LAK gives AgTl₂AlF₆ (Fm3̄m, no. 225) a V/N of 15.6 Å³ per atom.
r2SCAN predicts that Ti₄Se₅ (I4/m, no. 87) has a density of states N(E) averaged over approximately E_F ± 0.2 eV of 0.869 states/eV per atom.
PBEsol+D3 predicts that SrCdF₄ (I4₁/a, no. 88) has an electron effective mass m* of 0.52 m_e.
PBEsol predicts that Ba₂AgCuSb₂ (P6̄m2, no. 187) has an elastic stiffness c44 of 28.68 GPa, an isotropic Poisson ratio (VRH) of 0.245, a polycrystalline P-wave velocity of 3.654 km s⁻¹, an aggregate shear-wave velocity V_S of 2.125 km s⁻¹ and a Θ_D (elastic) of 227.6 K.
PBEsol predicts that Zn₃Al (P1̄, no. 2) has a cell parameter a of 2.904 Å, a lattice parameter b of 4.615 Å, a c-axis lattice parameter of 4.704 Å, a crystallographic density D_x of 6.257 g/cm³, a mean nearest-neighbour distance of 2.628 Å and a mean interatomic distance between aluminum and its 12 nearest neighbouring atoms of 2.762 Å.
PET-OMat-S+D3(BJ) (machine-learned potential) predicts that Hg₅S₂Se₃ (R3m, no. 160) has a G_H of 14.85 GPa, a Young's modulus E in the Hill approximation of 40.58 GPa, an elastic stiffness c11 of 75.64 GPa, an elastic stiffness c12 of 38.74 GPa, an elastic stiffness c13 of 36.39 GPa and an elastic stiffness c33 of 80.54 GPa.
r2SCAN gives Al2In2N2PAs (Pmm2) a density of states N(E) averaged over approximately E_F ± 0.4 eV of 0.126 states/eV per atom, a Γ-point frequency of the computational cell's topmost phonon branch of 566.9 1/cm and an enthalpy of mixing ΔH_mix from the Pmm2 end members In₄N₂PAs and Al₄N₂PAs of 15.97 meV atom⁻¹.
DSH gives CdZn₄S₃Se₂ (R3m, no. 160) a calculated minimum direct band gap of 2.810 eV.
MS1 gives Al₆WO₁₂ (R3̄, no. 148) (remark: doubtful) a m_h* (harmonic average over directions) of 1.010 m_e.
r2SCAN predicts that Cs₂CaCl₂I₂ (I4/mmm, no. 139) (+3% uniaxial strain along [100]) (remark: without LO-TO splitting) has a highest optical phonon frequency at Γ of 252 1/cm.
AM05 gives Sr2Ag (Pnnm) (at 4 GPa) a density of states N(E) averaged over approximately E_F ± 0.2 eV of 0.732 states/eV per atom.
r2SCAN predicts that Heusler TiRu2Sn (Fm-3m) has an isotropic Poisson ratio (VRH) of 0.272, a polycrystalline P-wave velocity of 6.245 km s⁻¹, an aggregate shear-wave velocity V_S of 3.497 km s⁻¹ and a Θ_D (elastic) of 466.4 K.
DD-RSH-CAM predicts that Ga₂AlAs₃ (I4̄m2, no. 119) (+2% biaxial strain in the (001) plane, other dimensions held) has a calculated bandgap energy of 1.26 eV.
r2SCAN gives V₆Mn₄CoPd (I4/mmm, no. 139) (remark: doubtful) a calculated bandgap energy of 0.00 eV.
MACE-MPA-0+D3(BJ) (machine-learned potential) gives chlorine trifluoride (ClF₃) (Cmc2₁, no. 36) (remark: doubtful: it relaxed to a cell whose proportions differ from the given one's by over 8%) a V/N of 16.3 Å³ per atom. Experiment gives ClF3 (P21/c) a volume of 16.09 Å³/atom (diffraction).
r2SCAN gives Ta3Nb4 (I4/mmm) a cell parameter a of 3.307 Å, a c-axis lattice parameter of 23.09 Å, a crystallographic density D_x of 12.02 g/cm³, a mean nearest-neighbour distance of 2.858 Å, a shortest Nb nearest-neighbour distance of 2.851 Å and a d_max from Nb to its first coordination shell of 2.868 Å.
PBEsol gives Au₂PtIn (I4/mmm, no. 139) an incompressibility of 166 GPa.
RPA@r²SCAN gives Pb₂SrS₃ (Immm, no. 71) an enthalpy of formation of -1.32 eV atom⁻¹.
PBEsol gives α-germanium telluride (R3m, no. 160) a V/N of 26.2 Å³ per atom. Measurements on GeTe (Fm-3m) find a volume of 26.81 Å³/atom (diffraction).
MS1 gives Nb2TiSiC4 (P3m1) (+2.4% uniaxial strain along [11-20]) a density of states N(E) averaged over approximately E_F ± 0.2 eV of 0.395 states/eV per atom, a strain energy of 3.368 meV atom⁻¹ and a uniaxial stress (tension positive) of 3.235 GPa.
LDA gives indium nitride (InN) (F4̄3m, no. 216) a V/N of 15.1 Å³ per atom. When InN (P63mc) is measured, the volume is 15.39 Å³/atom (diffraction).
LDA predicts that Hf2InC MAX phase (P63/mmc) (at 4 GPa) has a density of states N(E) averaged over approximately E_F ± 0.2 eV of 0.240 states/eV per atom.
r2SCAN predicts that Ga₇P₅As₂ (R3m, no. 160) has a V/N of 20.9 Å³ per atom.
rVV10 predicts that TiPt₂Se₆ (P3̄m1, no. 164) (at 2 GPa) has a density of states N(E) averaged over approximately E_F ± 0.2 eV of 0.299 states/eV per atom.